Calculated properties

crystal & space group & case & method & remark & result & lab value \\
\hline
Fe6Ge2P & P-62m & neutral Ge vacancy, 27-atom cell & r2SCAN & - & density of states within about 0.4 eV of the Fermi level 0.507 states/eV per atom; spin polarisation near the Fermi level -56.24 %; net spin moment of the cell 39.5 μB; largest spin moment on one atom 2.730 μB & - \\
Co2AgCu2 & P3m1 & - & r2SCAN & - & density of states within about 0.4 eV of the Fermi level 0.553 states/eV per atom; spin polarisation near the Fermi level -49.44 %; largest spin moment on one atom 1.931 μB & - \\
RuRhPt6 & P4/mmm & neutral C interstitial, 32-atom cell & PBEsol & - & density of states within about 0.4 eV of the Fermi level 1.357 states/eV per atom & - \\
Zr2Nb & P4/nmm & neutral Zr vacancy (13-fold site), 24-atom cell & PBEsol & - & density of states within about 0.4 eV of the Fermi level 1.426 states/eV per atom & - \\
AuAg8In3 & P3m1 & Cd substituting for Ag (site 7 of 8), 1 in 32 & PBEsol & doubtful & density of states within about 0.4 eV of the Fermi level 0.238 states/eV per atom & - \\
Sr2Cr3As2O2 & C2 & - & r2SCAN & - & density of states within about 0.4 eV of the Fermi level 0.332 states/eV per atom; spin polarisation near the Fermi level 23.05 %; largest spin moment on one atom 3.282 μB & Sr2Cr3As2O2 (I4/mmm): ordered moment = 3.1 μB (for Cr, 4 K, neutron powder diffraction) \\
Fe2CoAl4 & I4/mmm & In(Al) defect, substitution level 1/16 & optPBE-vdW & doubtful: the average over energy may be far from the value at the Fermi level itself, and can even change the other way & density of states within about 0.4 eV of the Fermi level 0.738 states/eV per atom & - \\
Nb2Pt3S6Se4 & P3m1 & Ta(Nb) defect (next to 6 S), substitution level 1/6 & vdW-DF3-opt2 & - & density of states within about 0.4 eV of the Fermi level 0.337 states/eV per atom & - \\
Ga2SbS4 & I4/m & Ge(Sb) defect, substitution level 1/4 & LAK & doubtful: the average over energy may be far from the value at the Fermi level itself, and can even change the other way & density of states within about 0.4 eV of the Fermi level 0.322 states/eV per atom & - \\
Hf4NbC4 & I4/m & - & optPBE-vdW & - & density of states within about 0.4 eV of the Fermi level 0.396 states/eV per atom & - \\
HfZrSn & P31m & Na(Hf) defect, substitution level 1/9 & HSE06 & - & density of states within about 0.4 eV of the Fermi level 0.471 states/eV per atom & - \\
Ca2Ag4Al5 & Fmmm & Vac(Ca)^0 defect, 33-site supercell & r2SCAN & - & density of states within about 0.4 eV of the Fermi level 0.329 states/eV per atom & - \\
Ge2SbTe4 & P-1 & I(Te) defect (5-fold site), substitution level 1/20 & AM05 & - & density of states within about 0.4 eV of the Fermi level 0.336 states/eV per atom & - \\
Sr2Au4Ga3Ge & C222 & Zn(Ga) defect (4-fold site), substitution level 1/9 & r2SCAN & - & density of states within about 0.4 eV of the Fermi level 0.388 states/eV per atom & - \\
NiTeO & P4/nmm & - & HISS & doubtful: it relaxed to a cell whose proportions differ from the given one's by over 8% & density of states within about 0.4 eV of the Fermi level 0.079 states/eV per atom & - \\
HfFeCo4 & F-43m & Ni(Co) defect, substitution level 1/16 & r2SCAN & - & density of states within about 0.4 eV of the Fermi level 0.930 states/eV per atom; spin polarisation near the Fermi level -57.26 %; net spin moment of the cell 33.85 μB; largest spin moment on one atom 3.106 μB & - \\